Computed values

We ran HSE06@PBE on CdZn7S6Te2 (P3m1) (+0.5% biaxial strain in the (11-20) plane) and found that its computed energy band gap is 0.9 eV. We ran PBE on HfSiO4 (Cmmm) (+1.5% uniaxial strain along [001]) and found that its average volume per atom is 10 Å³ per atom. Experimentally, unstrained HfSiO4 (I41/amd) has a volume of 10.73 Å³/atom (diffraction). When TaNbVN3 (P3m1) (at 2 GPa) is calculated with PBEsol, the relative volume change is -0.570 %. When hexagonal TiO₂ (P6₂22) is calculated with PBEsol, the computed energy band gap is 3.5 eV. When TiO2 (phase not stated) is measured, the band gap is 3.05 eV (above 800 K). When cubic Sr₂HfGeO₆ (Fm3̄m) is calculated with r²SCAN, the average volume per atom is 12 Å³ per atom. We ran r2SCAN+rVV10 on monoclinic NbHfSe₂Te₂ (P2/m) and found that its D(E) averaged from about 0.2 eV below to about 0.2 eV above EF is 0.536 states/eV per atom. We ran vdW-DF-C09 on orthorhombic ordered Zr₀.₅Ti₀.₅Si (Pmn2₁) and found that its formation enthalpy is -0.9 eV/atom. We ran rev-vdW-DF2 on rhombohedral LiGaTe₂ (R3m) and found that its formation enthalpy is -0.2 eV/atom. We ran vdW-DF-cx on trigonal CrSe₂ (P3̄m1) and found that its computed energy band gap is 0.0 eV. Experimentally, CrSe2 (1H (trigonal prismatic) monolayer, P63/mmc) has a band gap of 0.75 eV (monolayer, film, nanostructure, scanning tunneling spectroscopy). We ran r²SCAN on trigonal V₂CN (P3̄m1) (spins ferromagnetic) and found that its magnetic moment per atom is 0.3 Bohr magnetons per atom. When monoclinic ordered W₀.₅Mo₀.₅Te₁.₂₅S₀.₂₅Se₀.₅ (Cm) (-1.2% biaxial strain in the (100) plane) is calculated with r2SCAN+rVV10, the harmonic mean of the directional hole effective masses is 1.709 m_0, the ΔE vs. the undeformed cell is 3.987 meV/atom and the mean biaxial stress (tension positive) is -2.303 GPa. We ran r2SCAN+SOC on hexagonal PtPdSi (P6̄2m) (-1.5% biaxial strain in the (0001) plane) and found that its D(E) averaged from about 0.2 eV below to about 0.2 eV above EF is 0.180 states/eV per atom, its ΔE vs. the undeformed cell is 5.337 meV/atom and its mean biaxial stress (tension positive) is -4.002 GPa. When orthorhombic ordered Ta₀.₅Nb₀.₅HfGe₂ (Pmmm) (-1.2% biaxial strain in the (001) plane) is calculated with PBEsol, the longest center-to-vertex distance in the Ge coordination polyhedron is 3.103 Å and the strain perpendicular to the (001) plane is 1.275 %. When tetragonal ordered CdSe₀.₅Te₀.₅ (P4̄m2) is calculated with revPBE, the formation enthalpy is -0.6 eV/atom. When LiMnPO4 (Pnma) (-3% uniaxial strain along [001]) is calculated with PBEsol (remark: not the ground state), the a-axis lattice constant is 10.49 Å, the length of lattice vector b is 6.110 Å, the unit-cell edge length c is 4.578 Å, the crystal density is 3.552 g/cc, the mean distance to the closest neighbouring atom is 1.703 Å and the shortest O–neighbor distance in the first coordination shell is 1.529 Å. Experiment gives LiMnPO4 (olivine, Pnma) a = 10.456 Å (powder XRD, on the paper's own axes). Experiment gives unstrained LiMnPO4 (lithiophilite, Pnma) a density of 3.5 g/cm³. We ran LDA on orthorhombic VAsO₅ (Pmn2₁) (-0.75% biaxial strain in the (001) plane) and found that its computed lowest direct band-gap energy E_dir is 1.651 eV.